With r2SCAN, we obtain for MoTiSr$_3$O$_7$ (I4mm) a D(E) averaged from about 0.4 eV below to about 0.4 eV above E$_F$ of 0.224 states/eV per atom.
With PBE, we obtain for Mo$_2$HfN$_3$ (P6$_3$/mmc) ((11$\bar{2}$0) biaxial strain, ε = +2%) a D(E) averaged from about 0.4 eV below to about 0.4 eV above E$_F$ of 0.356 states/eV per atom.
Calculations on Si$_2$CGe (P3m1) with PBEsol yield a D(E) averaged from about 0.4 eV below to about 0.4 eV above E$_F$ of 0.229 states/eV per atom.
Calculations on Sn$_4$AuPd$_6$Ag (P$\bar{3}$m1) (at 6 gigapascals) with r2SCAN (remark: doubtful) yield a D(E) averaged from about 0.4 eV below to about 0.4 eV above E$_F$ of 0.302 states/eV per atom.
Calculations on InAg$_9$AuSb (Pm) with PBE yield a D(E) averaged from about 0.4 eV below to about 0.4 eV above E$_F$ of 0.264 states/eV per atom.
With PBE, we obtain for Al$_3$Ni$_3$Zr$_2$Y (Imm2) ((001)-plane biaxial strain: +2.4%, cell clamped out of plane) a D(E) averaged from about 0.4 eV below to about 0.4 eV above E$_F$ of 0.635 states/eV per atom and an average in-plane stress (σ$_{xx}$ + σ$_{yy}$)/2 (tensile > 0) of 5.877 GPa.
Calculations on SnGeSi$_2$Se$_8$ (Imm2) with PBE yield a D(E) averaged from about 0.4 eV below to about 0.4 eV above E$_F$ of 0.455 states/eV per atom.
Calculations on Al$_2$Pd$_9$Ge (P$\bar{3}$m1) with vdW-DF2 (remark: doubtful) yield a D(E) averaged from about 0.4 eV below to about 0.4 eV above E$_F$ of 0.571 states/eV per atom.
Calculations on Co$_7$V$_4$Ge$_6$ (Im$\bar{3}$m) with r2SCAN yield a D(E) averaged from about 0.4 eV below to about 0.4 eV above E$_F$ of 0.629 states/eV per atom, a spin polarization ratio near the Fermi energy of 24.61 % and a highest spin moment of any atom of 1.412 μ_B.
With PBEsol, we obtain for Re$_2$Hf (P6$_3$/mmc) ((0001) biaxial strain, ε = +1.5%) a D(E) averaged from about 0.4 eV below to about 0.4 eV above E$_F$ of 0.875 states/eV per atom, a strain energy per atom of 9.950 meV atom⁻¹ and an average in-plane stress (σ$_{xx}$ + σ$_{yy}$)/2 (tensile > 0) of 6.180 GPa.
Calculations on WTiCrN$_3$ (P3m1) with LDA (remark: doubtful) yield a D(E) averaged from about 0.4 eV below to about 0.4 eV above E$_F$ of 0.760 states/eV per atom.
With LDA, we obtain for high-temperature V3O5 (C2/c) (-3% biaxial strain in the (001) plane) a D(E) averaged from about 0.4 eV below to about 0.4 eV above E$_F$ of 0.734 states/eV per atom, a spin polarization ratio near the Fermi energy of 48.86 % and a highest spin moment of any atom of 1.282 μ_B. In experiments on unstrained V3O5 (P2/c), the ordered moment is 1.05 μB (for V, 1.5 K, neutron powder diffraction).